First-principles data

crystal & symmetry & system & theory & result & experiment \\
\hline
Bi$_2$Se$_3$O$_{10}$ & C2/c, #15 & Pb$_\text{Bi}$ center, 1 in 4 & MS1 & calculated widest band gap in the vicinity of the Fermi level 3.241 eV; calculated ε(lowest unoccupied) − ε(highest occupied) 0.757 eV & - \\
Cu-Zn compound Cu$_6$Zn & R-3, #148 & (10-11)-oriented surface, 4.2 Å film & SevenNet-0 (machine-learned potential) & surface formation energy 1.6 J/m^2 & - \\
Fe-Ir-Zn compound Fe$_2$IrZn & Cmmm, #65 & - & PBEsol & electronic DOS in a window of about ±0.4 eV centered on the Fermi energy 0.892 states/eV per atom; spin polarisation in the vicinity of the Fermi level -21.54 %; largest local spin magnetic moment μ$_{spin}$ 2.396 μ_B & - \\
L12 YbIn$_3$(111) surface & - & 7.9 Å film & r2SCAN & mean nearest-neighbour distance 3.233 Å; shortest interatomic contact 3.214 Å & - \\
Ag$_3$PSe$_4$ & Pmn2$_1$, #31 & Pd$_\text{P}$ center, 1 in 4 & r2SCAN & a-axis lattice constant 7.948 Å; cell length b 7.155 Å; unit cell dimension c 6.766 Å; ⟨d$_{NN}$⟩ (dopant site, 4-fold coordination) 2.432 Å; ΔV$_{atom}$/V$_{atom}$ -1.371 % & - \\
Y8InGa3O2 & Pm & - & r2SCAN & electronic DOS in a window of about ±0.4 eV centered on the Fermi energy 0.529 states/eV per atom; E$_{mix}$ (ref. Y$_4$In$_2$O and Y$_4$Ga$_2$O, both P21/m) 14.11 meV per atom & - \\
Be3HgTe4 & P-43m & - & WC & hole effective mass (harmonic mean over directions) 0.267 mₑ; modulus of rigidity (Hill average) 27.90 GPa; VRH Young's modulus 71.69 GPa; C$_{11}$ 82.43 GPa; C$_{12}$ 41.95 GPa; C$_{44}$ 34.60 GPa & - \\
cadmium tin oxide (CdSnO$_3$) & Pnma, #62 & - & TPSS & calculated band gap E$_g$ 1.0 eV & band gap 3.0 eV (powder) \\
Ru$_8$GeSi$_7$ & P4/mmm, #123 & - & optB88-vdW & electronic DOS in a window of about ±0.4 eV centered on the Fermi energy 0.176 states/eV per atom & - \\
ZnAlGaSe$_2$S$_2$ & P222, #16 & - & PBEsol & bulk modulus B$_0$ 52 GPa & - \\
lithium silver iodide (Li$_2$AgI$_3$) & Cmc2$_1$, #36 & - & PBEsol & formation energy from the elements -1.0 eV atom⁻¹ & - \\
bcc Na & - & - & PET-OMat-S (machine-learned potential) & bulk modulus B$_0$ 8 GPa & bulk modulus 7 GPa \\
scandium cobalt hydride (ScCoH$_3$) & Cmcm, #63 & (100)-oriented surface, 3.4 Å film & LDA & ionization potential (IP) 2.8 eV & - \\
Hf$_3$C$_2$N(10-10) surface & P-3m1, #164 & 5.6 Å film & PBEsol & electronic DOS in a window of about ±0.2 eV centered on the Fermi energy 0.626 states/eV per atom & - \\
Cs$_2$GeAs$_2$ & Ibam, #72 & V$_\text{Ge}^{0}$ center, 30-atom cell & r2SCAN & mean radial displacement of the defect's first coordination shell (positive outward) 0.083 Å; maximum change in position of a host atom 0.133 Å & - \\
magnesium cadmium zinc telluride (MgCd$_2$ZnTe$_4$) & Pmm2, #25 & Na$_\text{Mg}$ center, 1 in 4 & r2SCAN & substitution energy E$_{sub}$ 1.4 eV & - \\